Computed values

Task: estimate the PET-OMat-S (machine-learned potential) result for BaAu2Al3 in C2/m.
Answer: volume 23 Å³ per atom

Task: estimate the MS-B86bl result for Mg2InPN4 in Pmn21.
Answer: volume 12 Å³ per atom

Task: estimate the r2SCAN meta-GGA result for RhPt2Al3 in P4/mmm.
Answer: volume 14 Å³ per atom

Q: What does r2SCAN meta-GGA give for AuGaGeSe4 in C2?
A: The volume is 25 Å³ per atom.

Q: What does MS2 give for CsTlTaCl6 in P3m1?
A: The volume is 30 Å³ per atom.

Task: estimate the r2SCAN meta-GGA result for In4PAsSb2 in Amm2.
Answer: volume 31 Å³ per atom

Task: estimate the r2SCAN meta-GGA result for strontium hexafluorotitanate in Fm-3m.
Answer: volume 20 Å³ per atom

Q: What does GGA-PBEsol give for layered perovskite potassium tetrafluorozincate?
A: The volume is 15 Å³ per atom.
As measured, K2ZnF4 (I4/mmm) has a volume of 15.42 Å³/atom (diffraction).

Task: estimate the rev-vdW-DF2 result for Sn2Te3 in Pnma.
Answer: volume 32 Å³ per atom

Task: estimate the GGA-PBEsol result for MgIn2SnO6 in R3.
Answer: volume 12 Å³ per atom

Task: estimate the MACE-MPA-0 (machine-learned potential) result for V3Mo2Cr4 in P-3m1.
Answer: volume 13 Å³ per atom

Task: estimate the PET-MAD-S 1.6 (machine-learned potential) result for AgZn4 in Immm.
Answer: volume 15 Å³ per atom

Task: estimate the r2SCAN+rVV10 result for Nb3VO10 in Pm.
Answer: volume 13 Å³ per atom

Task: estimate the GGA-PBEsol result for HfIrGe in P63mc.
Answer: volume 17 Å³ per atom

Q: What does HSE06 hybrid DFT give for Cr12SnSi3 in Fm-3?
A: The volume is 12 Å³ per atom.

Q: What does DFT-LDA give for CsRbRuCl4Br2 in I-4m2?
A: The volume is 26 Å³ per atom.

Q: What does PET-MAD-S 1.6 (machine-learned potential) give for lithium hexafluorophosphate in Fm-3m?
A: The volume is 12 Å³ per atom.

Task: estimate the EAM (force field) result for TiCu2Ag6 in Immm.
Answer: volume 16 Å³ per atom

Task: estimate the PET-OMAD-S (machine-learned potential) result for RhAuCu2 in P4/mmm.
Answer: volume 13 Å³ per atom

Q: What does GGA-PBEsol give for Mo2MnCr2Fe in C2/m?
A: The volume is 12 Å³ per atom.

Task: estimate the PET-OMat-S+D3(BJ) (machine-learned potential) result for BaPtS6 in P-1.
Answer: volume 29 Å³ per atom

Q: What does GGA-PBEsol give for VW3B8 in P6/mmm?
A: The volume is 8 Å³ per atom.

Q: What does GGA-PBEsol give for CoPt3CuNi3 in C2 (remark: doubtful: it relaxed to a cell whose proportions differ from the given one's by over 8%)?
A: The volume is 12 Å³ per atom.

Q: What does HISS+SOC give for Zr3Te2Se in Cmcm?
A: The volume is 22 Å³ per atom.

Q: What does PET-MAD-S 1.6 (machine-learned potential) give for Cd2Pb2P3Sb in C2?
A: The volume is 29 Å³ per atom.

Q: What does r2SCAN meta-GGA give for Ta3NbRu6 in Amm2?
A: The volume is 16 Å³ per atom.

Task: estimate the r2SCAN meta-GGA result for MgCd2S3 in Cmc21.
Answer: volume 24 Å³ per atom

Task: estimate the SevenNet-l3i5+D3(BJ) (machine-learned potential) result for Zn2Hg2SeTe2S in P1.
Answer: volume 28 Å³ per atom

Q: What does PET-OMat-S (machine-learned potential) give for Pt5PdCo6 in Immm?
A: The volume is 13 Å³ per atom.

Q: What does PBEsol+D3 give for LiNbO3-type zinc metastannate?
A: The volume is 11 Å³ per atom.

Task: estimate the rSCAN result for CsNaPo in P4/nmm.
Answer: volume 44 Å³ per atom

Task: estimate the GGA-PBEsol result for TiNb3Ni4 in I4mm.
Answer: volume 14 Å³ per atom